DFT results

Q: What does DFT-r2SCAN give for TiZr6Bi (R-3)?
A: The DOS within ~0.4 eV of E_F is 1.418 states/eV per atom.

Q: What does DFT-HSE06 give for CsSrP (P4/nmm)?
A: The C33 is 34.79 GPa, the C44 is 4.34 GPa, the ν_H is 0.307, the aggregate compressional wave velocity V_P is 3.029 km s⁻¹, the polycrystalline shear wave velocity is 1.598 km s⁻¹ and the Θ_D (elastic) is 156.7 K.

Task: estimate the GFN1-xTB (tight binding) result for GaB3N4 (Imm2) (remark: doubtful: it relaxed to a cell whose proportions differ from the given one's by over 8%).
Answer: electron effective mass 1.14 m_0

Q: What does DFT-PBEsol give for CaAuO2 (Cmmm)?
A: The Θ_D (elastic) is 320.4 K.

Q: What does DFT-HSE06 give for Rb3CrTe4 (I-43m)?
A: The magnetization M is 0.12 μB per atom.

Task: estimate the DFT-r2SCAN result for Cu6Sn (R-3m).
Answer: atomic volume 13.0 Å^3/atom

Q: What does PET-MAD-S 1.6 (machine-learned potential) give for Ba2GaSe (Cmcm) (+4.5% shear, axes [100] and [001])?
A: The strain energy per atom is 6.719 meV/atom and the σ_shear is 1.288 GPa.

Q: What does MACE-MPA-0 (machine-learned potential) give for NaTi2PbO6 (C2/c)?
A: The arithmetic mean of the Voigt and Reuss shear moduli is 20.84 GPa, the Hill-averaged Young's modulus is 56.05 GPa, the ν_H is 0.344, the aggregate compressional wave velocity V_P is 4.427 km s⁻¹, the polycrystalline shear wave velocity is 2.156 km s⁻¹ and the Θ_D (elastic) is 288.5 K.

Q: What does rev-vdW-DF2 give for Ti4ZrS10 (P-3m1)?
A: The DOS within ~0.4 eV of E_F is 0.249 states/eV per atom.

Task: estimate the DFT (LDA) result for inverse Heusler Fe2CoSi.
Answer: magnetization M 1.17 μB per atom
As measured, it has a saturation moment per atom of 1.22 μB (polycrystal, 5 K, SQUID magnetometry at 5 T).

Task: estimate the DFT-PBEsol result for BaCa5O6 (C2/m) ((001) in-plane biaxial strain of +3%).
Answer: atomic volume 15.4 Å^3/atom

Task: estimate the r2SCAN+rVV10 result for Nb2WReSe8 (Pmm2).
Answer: a-axis length 3.411 Å, unit-cell parameter b 12.79 Å, c-axis length 5.842 Å, crystallographic density D_x 7.736 g cm⁻³ and average nearest-neighbour interatomic distance 2.553 Å

Q: What does DFT-PBEsol give for MgZn3Se2Te2 (P3m1)?
A: The computed VBM–CBM gap is 0.68 eV.

Task: estimate the MACE-MPA-0 (machine-learned potential) result for V5Ga4 (I4/mmm) ((001) in-plane biaxial strain of +1.5%).
Answer: strain energy per atom 2.122 meV/atom and mean in-plane stress σ_∥ (positive = tensile) 1.581 GPa

Q: What does PET-MAD-S 1.6 (machine-learned potential) give for ordered Ta0.75Nb0.25Ru (I4/mmm) (+1.6% strain along [110], no Poisson relaxation)?
A: The strain energy per atom is 3.748 meV/atom and the longitudinal stress in uniaxial tension (+) or compression (−) is 4.635 GPa.

Q: What does DFT-HSE06 give for LaMnRuP2 (I-4m2)?
A: The DOS within ~0.4 eV of E_F is 0.422 states/eV per atom.

Q: What does rVV10 give for C24H28N2O4 (C2/c) (at 1 GPa)?
A: The computed smallest direct gap is 1.537 eV.

Task: estimate the PET-OMAD-S (machine-learned potential) result for LiRhSe2 (P-3m1).
Answer: E_form -0.75 eV atom⁻¹

Task: estimate the HISS result for Ca2MgPt4Ge3 (P-4m2) (ε_biax = -3% in the (110) plane, all other strains zero).
Answer: DOS within ~0.2 eV of E_F 0.370 states/eV per atom

Q: What does r2SCAN+D3(BJ) give for C14H12O8S4 (P-1)?
A: The computed VBM–CBM gap is 0.92 eV.

Q: What does AM05 give for FePdNi (Amm2)?
A: The magnetization M is 1.28 μB per atom.

Task: estimate the MACE-MPA-0 (machine-learned potential) result for Cs4CrSiBr12 (R-3m).
Answer: E_form -1.38 eV atom⁻¹

Task: estimate the vdW-DF result for CaMgMo2N6 (P1) (remark: doubtful: it includes the strain energy of another functional's geometry).
Answer: E_form -0.75 eV atom⁻¹

Task: estimate the DFT-HSE06 result for ZrTiGe2Se2 (P4mm) (fixed ZrTiSi2Se2 cell).
Answer: computed VBM–CBM gap 0.00 eV

Task: estimate the HSE06@PBE result for ZnAl2SnN4 (Pm).
Answer: computed VBM–CBM gap 2.21 eV

Q: What does BEEF-vdW give for KRhF6 (R-3)?
A: The atomic volume is 15.9 Å^3/atom.

Task: estimate the DFT (LDA) result for C5H5Cl3GaN (P21/c).
Answer: E_form -0.49 eV atom⁻¹

Q: What does DFT-PBEsol give for CaZnAs (C2/m)?
A: The lowest q = 0 optical phonon frequency ν_opt (minus sign if imaginary) is 103.6 cm-1.

Q: What does r2SCAN+rVV10 give for GeSSe (P63mc) (remark: doubtful: the gap is so narrow that the bands may be crossed or inverted)?
A: The computed VBM–CBM gap is 0.12 eV.

Task: estimate the AM05 result for CsLi2Cl3 (P-4m2).
Answer: lowest q = 0 optical phonon frequency ν_opt (minus sign if imaginary) 64.67 cm-1

Q: What does SOGGA give for HfZr2Co9 (R-3m)?
A: The DOS within ~0.4 eV of E_F is 1.534 states/eV per atom.

Task: estimate the DFT-PBEsol result for NaTiPO5 (C2/c) (remark: doubtful).
Answer: electron effective mass 1.65 m_0